Simulation summary

r2SCAN+U gives manganese protactinium oxide (MnPa₂O₆) [I4/mmm] a highest magnetic moment on any atom of 4.41 Bohr magnetons, a volume magnetization μ_0M of 0.00 T and an energy change from FM to the most stable non-FM ordering of -3 meV per magnetic atom. r2SCAN+U gives NiNbCl6 [P312] (remark: the magnetic order is undecided) a highest magnetic moment on any atom of 1.65 Bohr magnetons, a volume magnetization μ_0M of 0.00 T and an energy change from FM to the most stable non-FM ordering of -16 meV per magnetic atom. r2SCAN+U gives bismuth cobalt oxide (BiCoO₃) [Pbcm] a highest magnetic moment on any atom of 2.73 Bohr magnetons, a volume magnetization μ_0M of 0.00 T and an energy change from FM to the most stable non-FM ordering of -153.8 meV per magnetic atom. Measurements on BiCoO3 (tetragonal, P4mm) find an ordered moment of 3.24 μB (for Co). r²SCAN gives BaW3N6 [P63/mcm] a highest magnetic moment on any atom of 0.13 Bohr magnetons, a volume magnetization μ_0M of 0.11 T, a Fermi-level spin polarization magnitude of 20 % and an energy change from FM to the most stable non-FM ordering of 4 meV per magnetic atom. r²SCAN predicts that cerium gadolinium silicide (Ce₂GdSi₆) [P6/mmm] has a highest magnetic moment on any atom of 7.08 Bohr magnetons, a volume magnetization μ_0M of 0.00 T, a Fermi-level spin polarization magnitude of 0.0 % and an energy change from FM to the most stable non-FM ordering of -6 meV per magnetic atom. r2SCAN+U predicts that magnesium cobalt iron oxide (MgCoFe₄O₈) [F4̄3m] has a highest magnetic moment on any atom of 4.02 Bohr magnetons, a volume magnetization μ_0M of 1.31 T and an energy change from FM to the most stable non-FM ordering of -55 meV per magnetic atom. PBE predicts that RuCl₂F₂ [R3̄] has a highest magnetic moment on any atom of 1.03 Bohr magnetons, a volume magnetization μ_0M of 0.00 T and an energy change from FM to the most stable non-FM ordering of -7 meV per magnetic atom. r²SCAN gives MoMn2Ge5 [P-4n2] a highest magnetic moment on any atom of 2.88 Bohr magnetons, a volume magnetization μ_0M of 0.19 T, a Fermi-level spin polarization magnitude of 94 % and an energy change from FM to the most stable non-FM ordering of -83 meV per magnetic atom. r2SCAN+U predicts that thallium barium iron oxide (TlBa₂FeO₅) [P4/mmm] has a highest magnetic moment on any atom of 3.84 Bohr magnetons, a volume magnetization μ_0M of 0.00 T and an energy change from FM to the most stable non-FM ordering of -136 meV per magnetic atom. r2SCAN+rVV10 predicts that Mn₂TaAs₂F₃ [Cm] has a highest magnetic moment on any atom of 3.79 Bohr magnetons, a volume magnetization μ_0M of 0.00 T and an energy change from FM to the most stable non-FM ordering of -301 meV per magnetic atom. r²SCAN predicts that cobalt fluoride (CoF₂) [P3̄m1] has a highest magnetic moment on any atom of 2.62 Bohr magnetons, a volume magnetization μ_0M of 0.51 T and an energy change from FM to the most stable non-FM ordering of -17 meV per magnetic atom. Measurements on CoF2 (P42/mnm) find an ordered moment of 2.57 μB (for Co, at a low temperature). r²SCAN gives FePdO4 [Cmmm] a highest magnetic moment on any atom of 1.62 Bohr magnetons, a volume magnetization μ_0M of 0.00 T, a Fermi-level spin polarization magnitude of 0.0 % and an energy change from FM to the most stable non-FM ordering of -64.4 meV per magnetic atom.